Calculated properties

| crystal | symmetry | case | functional | remark | result | lab value |
|---|---|---|---|---|---|---|
| ordered Ga1.5Al1.5N2P | P3m1 | neutral Ga_P (site 1 of 2), 36-atom cell, chemical potentials of the pure elements | DFT-PBEsol | - | formation energy 1.5 eV | - |
| Sc4SbTe3 | I4/mmm | - | SevenNet-l3i5 (machine-learned potential) | - | lowest optical phonon at the zone centre (negative if imaginary) -73.91 cm⁻¹ | - |
| ordered InP0.4As0.2Sb0.4 | F222 | Fe_In (next to 4 Sb), 1-in-15 replacement | r²SCAN+rVV10 | doubtful: the moment doesn't fit the electron count, so bands are partly filled on this k-mesh | net spin moment of the cell 3.667 μB; largest spin moment on one atom 3.205 μB | - |
| ordered Si0.5Sn0.5 (1 0 0) | Pnnm | H-terminated 12.0 Å slab | HSEsol | - | electron affinity 3.4 eV | - |
| Ba2ScTiO6 | Fm-3m | neutral H interstitial, 30-atom cell | DFT-PBEsol | - | density of states within about 0.4 eV of the Fermi level 0.540 states/eV per atom; spin polarisation near the Fermi level -17.95 %; net spin moment of the cell 1.324 μB; largest spin moment on one atom 0.112 μB | - |
| CoCuInBi | Pmc21 | (110) surface, 9.7 Å film | DFT-r2SCAN | doubtful | density of states within about 0.2 eV of the Fermi level 0.684 states/eV per atom | - |
| TaW3Mo4Ru4Pt4 | Immm | - | DFT-HSE06 | - | formation energy -0.3 eV/atom | - |
| ordered Zr0.5Ti0.5O2 (1 1 0) | I4_1md | slab thickness = 7.1 Å | HSEsol | - | computed band gap 4.3 eV | bulk Zr0.5Ti0.5O2 (alloy, Pbcn): band gap 3.65 eV (diffuse reflectance at room temperature) |
| Ti4SiBi2 | - | film with its surfaces parallel to the (101) planes, approximately 9 Å thick, indexed in the unit cell of the ordered structure | HSEsol | - | computed band gap 0.0 eV | - |
| InBN2 | I-42d | Si substituting for N, 1 in 16 | DFT-HSE06 | doubtful | computed widest gap near the Fermi level 0.585 eV | - |
| Mo3Cr | Pm-3n | neutral Va_Mo, 32-site supercell, μ_Mo at the Mo-rich limit | SevenNet-0 (machine-learned potential) | - | formation energy 2.7 eV | - |
| pentaniobium trisilicide (Nb5Si3) | I4/mcm | Sc_Nb (site 3 of 3), with 10% scandium | DFT-r2SCAN | - | density of states within about 0.4 eV of the Fermi level 0.355 states/eV per atom | - |